zincblende MgTe (biaxially strained by +0.5% in the (110) plane) was studied in HSE06@PBE, where its calculated energy gap equals 3.18 eV. Experiment gives unstrained MgTe (F-43m) a band gap of 3.6 eV. Ba₂S₃Zn in Pnma, #62 (biaxially strained by +1.6% in the (001) plane) was studied in PET-OMat-S+D3(BJ) (machine-learned potential), where its mean atomic volume equals 26.9 A^3/atom. Measurements on unstrained Ba2S3Zn (Pnma) find a volume of 26.74 Å³/atom (diffraction). Within r²SCAN, Al₆CoGe₂ in P6̄2c, #190 is found to have a mean atomic volume of 15.8 A^3/atom. Within GGA-PBEsol, SrCaFeN2 in C2/m (-1.5% uniaxial strain along [100]) (remark: doubtful) is found to have a CBM effective mass of 3.57 m₀. AuIn₄ in I4₁/a, #88 was studied in PET-OMat-S (machine-learned potential), where its ΔE_f equals -0.12 eV per atom. BaK₂O₄Pt in I4̄m2, #119 (biaxially strained by -2% in the (001) plane) was studied in r²SCAN, where its mean atomic volume equals 16.9 A^3/atom. Within B3LYP, C₄H₇BrClNS₂ in Cc, #9 (at 2 GPa) is found to have a calculated energy gap of 3.91 eV. Hf4CoP in P4/mcc (-2.25% uniaxial strain along [001]) was studied in r²SCAN, where its avg. transverse strain ε_T equals 0.538 %. Within PET-MAD-S 1.6 (machine-learned potential), NbS in P6̄m2, #187 (biaxially strained by -1% in the (101̄0) plane) is found to have a mean atomic volume of 15.6 A^3/atom. As measured, unstrained NbS (P-6m2) has a volume of 15.55 Å³/atom (diffraction). Within OFR2, NiRuSi₃V in Pmm2, #25 (remark: doubtful: it includes the strain energy of another functional's geometry) is found to have a ΔE_f of -0.37 eV per atom. Within TPSSh, Nb2Rh2AlSb in I-42d (on the lattice of Nb2Rh2InSb) is found to have a calculated energy gap of 0.74 eV. BiK₄Na₂Sb in P6̄m2, #187 was studied in PET-MAD-S 1.6 (machine-learned potential), where its ΔE_f equals -0.57 eV per atom.